DFT (PBE) gives NiAs-type MnSb(101̄0) (slab thickness = 3.5 Å) a net spin moment of 1.8 μB/atom.
PET-MAD-S 1.6 (machine-learned potential) gives RbKGeF₆ (space group P3m1, No. 156) an E_f of -3.0 eV per atom.
r2SCAN meta-GGA predicts that Al₂InB₃Sb₆ (space group Cm, No. 8) has a density of electronic states g(E) within roughly 0.4 eV on either side of the Fermi level of 0.074 states/eV per atom.
DFT (PBE) predicts that FeB-type YNi(001) (slab thickness = 5.5 Å) has a surface energy of 1.2 J m⁻².
PBE+D3(BJ) predicts that Hf4ZrTi3S16 (space group P-3m1) has a Voigt–Reuss–Hill shear modulus of 30.36 GPa, an isotropic Young's modulus in the Voigt–Reuss–Hill (VRH) scheme of 73.18 GPa, an elastic stiffness coefficient c11 of 147.5 GPa, an elastic stiffness coefficient c12 of 27.28 GPa, an elastic stiffness coefficient c13 of 8.73 GPa and an elastic stiffness coefficient c33 of 47.51 GPa.
DFT (PBE) predicts that a Mn dopant on a W site (MnW) in TiWN (space group P3m1, No. 156) (site fraction 1/9) has a density of electronic states g(E) within roughly 0.4 eV on either side of the Fermi level of 0.469 states/eV per atom, a spin polarization around the Fermi energy of 2.75 %, a net spin magnetic moment per cell of 1.69 μ_B and a maximum atom-resolved spin moment of 1.970 μ_B.
optB88-vdW gives BaZnOS(100) (space group Cmcm, No. 63) (slab thickness = 9.8 Å) a VBM depth below vacuum of 4.3 eV.
HSE06@PBE gives a sheet of PtSeTe (remark: doubtful) a VBM depth below vacuum of 5.8 eV.
PET-MAD-S 1.6+D3(BJ) (machine-learned potential) predicts that In₄Al₃GaSb₈ (space group I4̄m2, No. 119) has a mean atomic volume of 32 A^3/atom.
rev-vdW-DF2 predicts that neutral interstitial Se (Seᵢ) in WMoSe₄ (space group C2/m, No. 12) (supercell of 24 atoms) (remark: doubtful: the cells may differ in a second way, such as a distortion that only some of them made, so their differences needn't come from the stated change) has a computed largest energy gap near the Fermi level of 0.550 eV and a computed HOMO-LUMO gap of 0.550 eV. In experiments on Mo0.5W0.5Se2 (monolayer, P63/mmc), the optical gap is 1.57 eV (monolayer, 300 K, photoluminescence).
PET-OMAD-S+D3(BJ) (machine-learned potential) predicts that CaCdZn₂Br₈ (space group P1̄, No. 2) has a K_0 of 26 GPa.
DFT (PBE) predicts that bct Sn(100) (space group I4/mmm, No. 139) (slab thickness = 6.0 Å) has a density of electronic states g(E) within roughly 0.4 eV on either side of the Fermi level of 0.482 states/eV per atom.
vdW-DF-cx predicts that a two-dimensional (2D) nanosheet of SiAs has a VBM depth below vacuum of 5.6 eV.
DFT (PBE) gives the (110) surface of Sc2InAl2N5 (space group C2/m) (5.9 Å film) a conduction band minimum below the vacuum level of 3.0 eV.
AM05 predicts that a neutral H interstitial in Nb2CuAl (space group Pmmm) (32-atom cell, from the pure elements) (remark: doubtful: it includes the strain energy of another functional's geometry) has a formation energy of -0.6 eV.
DFT (PBE) predicts that GaAlB₄As₆ (space group Cm, No. 8) has a mean atomic volume of 17 A^3/atom.
r2SCAN meta-GGA gives Ba₃HfTi₂O₉ (space group P3̄m1, No. 164) a computed E_gap of 2.5 eV.
PW91 predicts that Cu (space group Fm3̄m, No. 225) has a density of electronic states g(E) within roughly 0.4 eV on either side of the Fermi level of 0.271 states/eV per atom.
r2SCAN meta-GGA predicts that RuGeO₄(010) (space group Cmmm, No. 65) (slab thickness = 6.3 Å) has a computed E_gap of 0.0 eV.
PET-OMat-S (machine-learned potential) predicts that Si₃GeC₂ (space group Cc, No. 9) has a Debye temperature (elastic) of 760.7 K.
PBE+D3(BJ) predicts that Zn₂NCl (space group R3m, No. 160) (remark: without LO-TO splitting) has a highest Γ-point phonon frequency of 587 1/cm.
PBE0@PBE gives a two-dimensional (2D) nanosheet of β-GaSe (space group P6₃/mmc, No. 194) (number of layers: 1) a computed E_gap of 3.6 eV. When GaSe (P63/mmc) is measured, the band gap is 2.3 eV (film, 3 layers, 77 K, scanning tunnelling spectroscopy).
DFT (PBEsol) predicts that FeCoB₂(010) (space group Pmc2₁, No. 26) (slab thickness = 7.8 Å) has a net spin moment of 0.5 μB/atom.
PBE0 gives GeSiO₄(110) (space group I4₁md, No. 109) (slab thickness = 8.6 Å) a computed E_g^dir of 5.709 eV.
HSE06 hybrid DFT gives a two-dimensional (2D) nanosheet of MoSSe (space group P3m1, No. 156) (2-layer stack) a conduction band minimum below the vacuum level of 4.4 eV.
MACE-MPA-0 (machine-learned potential) predicts that a neutral vacancy on the S sublattice (v_S) (site 1 of 2) in VSeS (space group P6̄m2, No. 187) (36-atom host supercell, chemical potentials taken from the elemental phases) (remark: doubtful: it includes the strain energy of another functional's geometry) has a formation energy of 1.4 eV.
DFT (PBE) predicts that BaSrF₂I₂(010) (space group P2₁/m, No. 11) (slab thickness = 9.1 Å) has a conduction band minimum below the vacuum level of 1.7 eV.
WC predicts that AuCuSb(010) (space group Pmm2, No. 25) (slab thickness = 10.5 Å) has a workfunction of 4.6 eV.
DFT (PBEsol) predicts that Ta₃AlSi₂C₅ (space group Cm, No. 8) has a mean atomic volume of 11 A^3/atom.
DFT (PBEsol) gives Ta5NbFe7 (space group R3m) an E_f of -0.2 eV per atom.
DFT (PBEsol) predicts that a F dopant on an O site (FO) (next to 2 Mn) in Ba₂MnFeO₆ (space group P4/mmm, No. 123) (F doping level: 16.7%) (remark: doubtful) has a maximum atom-resolved spin moment of 2.920 μ_B.
DFT (PBEsol) gives the (100) surface of SnGeO4 (space group Cmmm) (12.9 Å film) a VBM depth below vacuum of 8.0 eV.